MoPtSi (Pnma, orthorhombic) by r2SCAN → hyperbolic bandwidth 0.00 eV, C* 6, lightness L* 78, a* (redness/greenness) -1, CIE b* 6, lowest plasma energy ħω_p over all polarisations 2.51 eV
trithallium lead pentabromide (Tl3PbBr5) (P2_12_12_1, orthorhombic) by r2SCAN+rVV10 → formation enthalpy -1.00 eV/atom
cubic Laves phase MgZn2 by PBEsol → magnetic moment 0.00 Bohr magnetons per atom
LiCr2WO6 (R3, rhombohedral) by r2SCAN → formation enthalpy -2.29 eV/atom
RbScOF2 (P4/mmm, tetragonal) by r2SCAN → formation enthalpy -3.53 eV/atom
Ra2SrF6 (P-3m1, trigonal) by HSE06 → calculated energy band gap 7.88 eV
YAl2Ge2 (P-3m1, trigonal) by PBE → average volume per atom 21.1 A^3/atom [measured: volume = 20.52 Å³/atom (diffraction)]
LiGa2AsSe2 (I-4m2, tetragonal) by HSE06 → average volume per atom 23.2 A^3/atom
LuMnCoB2 (I-4m2, tetragonal) by PBE → largest atomic magnetic moment 1.70 μB, saturation magnetic polarisation J_s 0.41 T, absolute DOS spin polarization at E_F 0.0 %, E(lowest non-FM order) − E(FM) 29 meV per magnetic atom
CoRu2Ga3Ge2 (P-1, triclinic) by r2SCAN → mass density 8.82 g/cm³, E_compound − E_competing phases 45 meV/atom, cohesive energy of the solid 4.48 eV/atom
LiZnP (P4/nmm) by r2SCAN → effective mass of electrons 0.49 mₑ
La2Ni2I (Ama2, orthorhombic) by PBEsol → mass density 6.94 g/cm³, electronic density of states at the Fermi level N(E_F) 0.70 per eV per atom
B-Ta2O5 (C2/c) by r2SCAN → average volume per atom 12.0 A^3/atom [measured: Ta2O5 (Pmmm): volume = 12.73 Å³/atom (diffraction)]
ScCO3(OH) (P-1), element: O by r2SCAN → average screening-induced shift of the oxygen 1s level 3.12 eV
PbO (R-3) by PBE → calculated energy band gap 2.12 eV [measured: PbO (tetragonal alpha-PbO, P4/nmm): band gap = 1.9 eV (optical measurement)]
tungsten(V) oxytribromide (WOBr3) (C2/m, monoclinic) by r2SCAN → magnetic moment 0.00 Bohr magnetons per atom
SrRhP (P-6m2, hexagonal) by PBEsol → average volume per atom 21.0 A^3/atom
Th2GeAs (R-3m) by phonons alone in r2SCAN, at 300 K → electron mean free path λ at 300 K (r2SCAN) 9.6 nm
LaAl2Ge2 (P-3m1, trigonal) by r2SCAN → electrical resistivity due to phonon scattering at 300 K in the direction of highest conductivity, calculated with r²SCAN 17.62 μΩ cm, resistivity anisotropy ρ_max/ρ_min (r2SCAN) 6.39, Ziman resistivity ρ_e-ph at T = 77 K (r²SCAN) 4.09 μΩ cm, r2SCAN phonon-limited TCR at 300 K 0.36 % per K, electron momentum relaxation time at 300 K (Drude model) 10.4 fs, r2SCAN plasma frequency 4.38 eV
PtHfSe2S2 (R-3m, rhombohedral) by r2SCAN+D4 → magnetic moment 0.00 Bohr magnetons per atom
Bi2SeCl (R-3m, rhombohedral) by r2SCAN+rVV10 → average volume per atom 31.7 A^3/atom
zinc-blende CdTe (F-43m) by r2SCAN → effective mass of electrons 0.10 mₑ [measured: electron mass = 0.11 m_e (density-of-states)]
Zr5Sn4 (P6_3/mcm, hexagonal) by r2SCAN → mass density 7.69 g/cm³, E_compound − E_competing phases -38 meV/atom, cohesive energy of the solid 5.26 eV/atom, electronic density of states at the Fermi level N(E_F) 0.48 per eV per atom
sodium vanadium trioxide (NaVO3) (Cc, monoclinic) by at 0 K, r2SCAN → largest component of the clamped Pockels tensor 42.33 pm/V, max. n³r^S 463.1 pm/V, n³r^S/ε in the optimum orientation (ε ∥ applied field) 18.76 pm/V
SrBe3O4 (P-62c, hexagonal) by r2SCAN, for one domain at 0 K → magnitude of d_33 along [001] 0.0 pC/N
bazirite (barium zirconium trisilicate) by HSE06 → calculated energy band gap 6.57 eV
thallium monofluoride (TlF) (Cmcm, orthorhombic) by r2SCAN+rVV10 → average volume per atom 20.5 A^3/atom [measured: TlF (Pma2): volume = 21.63 Å³/atom (diffraction)]
titanium(IV) oxide (TiO2) (C2/m, monoclinic) by PBEsol (remark: without LO-TO splitting) → top zone-centre optical mode 793 cm-1 [measured: TiO2 (rutile, P42/mnm): highest zone-centre phonon = 826 cm⁻¹ (single crystal, B2g mode)]
MnRhAs (P-62m, hexagonal) by r2SCAN, from the Fermi surface → mean intraband plasma frequency 2.46 eV
Ca2(CN2)F2 (P-1, triclinic) by HSE06 → calculated smallest direct gap 5.78 eV, mass density 2.77 g/cm³, E_compound − E_competing phases 60 meV/atom
NbO2I (P2_1/m, monoclinic) by optB86b-vdW → mass density 5.40 g/cm³, E_compound − E_competing phases -18 meV/atom
CuRhO2 (P6_3/mmc, hexagonal) by r2SCAN → average volume per atom 11.8 A^3/atom [measured: CuRhO2 (R-3m): volume = 11.71 Å³/atom (diffraction)]